First-principles data

Task: estimate the DFT-r2SCAN result for RbGdTe2 (R-3m).
Answer: magnetic moment per atom 1.75 Bohr magnetons per atom

Q: What does DFT-PBEsol give for LiMgFeO3 (Imm2) (remark: doubtful: it relaxed to a cell whose proportions differ from the given one's by over 8%)?
A: The magnetic moment per atom is 0.00 Bohr magnetons per atom.

Task: estimate the DFT-r2SCAN result for Pd9NiSb2 (P4/mmm).
Answer: magnetic moment per atom 0.14 Bohr magnetons per atom

Q: What does DFT-HSE06 give for VAl2 (I4/mmm) (remark: not the ground state)?
A: The magnetic moment per atom is 0.35 Bohr magnetons per atom.

Q: What does DFT-PBEsol give for SnMnS3 (P21/m)?
A: The magnetic moment per atom is 0.54 Bohr magnetons per atom.

Task: estimate the DFT-r2SCAN result for CaTiSeO6 (P-31m).
Answer: magnetic moment per atom 0.06 Bohr magnetons per atom

Task: estimate the DFT-PBEsol result for CoFe6Ni7 (P4/mmm) (at 1.5 GPa).
Answer: magnetic moment per atom 1.49 Bohr magnetons per atom

Task: estimate the TM result for Na2MnTeO6 (R3) (spins ferromagnetic).
Answer: magnetic moment per atom 0.30 Bohr magnetons per atom

Task: estimate the PBEsol+SOC result for Ir3Co (C2/m) (spins parallel) (remark: doubtful).
Answer: magnetic moment per atom 0.30 Bohr magnetons per atom

Q: What does AM05 give for Mg4NiSTe4 (I-4)?
A: The magnetic moment per atom is 0.20 Bohr magnetons per atom.

Task: estimate the PBEsol+SOC result for MnCo2In (Fm-3m).
Answer: magnetic moment per atom 1.14 Bohr magnetons per atom

Q: What does DFT-r2SCAN give for TiMnAu6 (P4/mmm)?
A: The magnetic moment per atom is 0.79 Bohr magnetons per atom.

Task: estimate the DFT-r2SCAN result for ZnNiO2 (Pmmm).
Answer: magnetic moment per atom 0.00 Bohr magnetons per atom

Q: What does DFT-HSE06 give for TiVO3 (R3c)?
A: The magnetic moment per atom is 0.00 Bohr magnetons per atom.

Q: What does MS-B86bl give for Co4IrAl5 (P4/mmm) (remark: doubtful)?
A: The magnetic moment per atom is 0.02 Bohr magnetons per atom.

Task: estimate the DFT-PBEsol result for LaCoSi2 (Cmcm).
Answer: magnetic moment per atom 0.10 Bohr magnetons per atom

Q: What does DFT-r2SCAN give for NiCu (Pm-3m) (on the lattice of IrCu)?
A: The magnetic moment per atom is 0.22 Bohr magnetons per atom.

Q: What does DFT-r2SCAN give for ZrMnIr (Imma) (+0.75% biaxial strain in the (001) plane)?
A: The magnetic moment per atom is 0.00 Bohr magnetons per atom.

Q: What does DFT-r2SCAN give for CrPt3 (Pmmn) (remark: not the ground state)?
A: The magnetic moment per atom is 0.62 Bohr magnetons per atom.
Experiment gives Cr0.25Pt0.75 (Pm-3m) a saturation moment per atom of 0.63 μB (spontaneous magnetization).

Q: What does MS-B86bl give for Gd2AgZn (P4/mmm) (-1% biaxial strain in the (001) plane)?
A: The magnetic moment per atom is 3.76 Bohr magnetons per atom.

Q: What does DFT-PBEsol give for Tb2O2S (I4/mmm)?
A: The magnetic moment per atom is 2.40 Bohr magnetons per atom.

Task: estimate the DFT-PBEsol result for Fe6In2SnPb3 (Imm2) (at 6 GPa) (remark: not the ground state).
Answer: magnetic moment per atom 0.86 Bohr magnetons per atom

Task: estimate the HSEsol result for TiV3O8 (Pm) (+3.6% shear strain between [100] and [010]).
Answer: magnetic moment per atom 0.25 Bohr magnetons per atom

Task: estimate the vdW-DF2 result for CrRh2S4 (Fd-3m).
Answer: magnetic moment per atom 0.00 Bohr magnetons per atom

Task: estimate the PBEsol+SOC result for FePt2Zn (P4/mmm) (+2.4% biaxial strain in the (001) plane).
Answer: magnetic moment per atom 0.87 Bohr magnetons per atom

Task: estimate the DFT-HSE06 result for CoNiPd2 (P-6m2).
Answer: magnetic moment per atom 0.98 Bohr magnetons per atom

Task: estimate the DFT-PBEsol result for CoAg6Cu5 (Immm).
Answer: magnetic moment per atom 0.13 Bohr magnetons per atom

Task: estimate the DFT-HSE06 result for SrCu3Ge4O12 (Im-3) (on the lattice of SrCu3Sn4O12).
Answer: magnetic moment per atom 0.15 Bohr magnetons per atom

Q: What does TM give for Ba2OsP2 (I4/mmm) (at 4 GPa)?
A: The magnetic moment per atom is 0.05 Bohr magnetons per atom.

Q: What does DFT (LDA) give for MnN (I4/mmm) (-2% biaxial strain in the (100) plane)?
A: The magnetic moment per atom is 0.00 Bohr magnetons per atom.

Q: What does DFT-PBEsol give for NiCoAl2 (P4/mmm)?
A: The magnetic moment per atom is 0.10 Bohr magnetons per atom.

Q: What does DFT-r2SCAN give for corundum-type V2O3 (R-3c) (+3% uniaxial strain along [11-20], other dimensions held)?
A: The magnetic moment per atom is 0.80 Bohr magnetons per atom.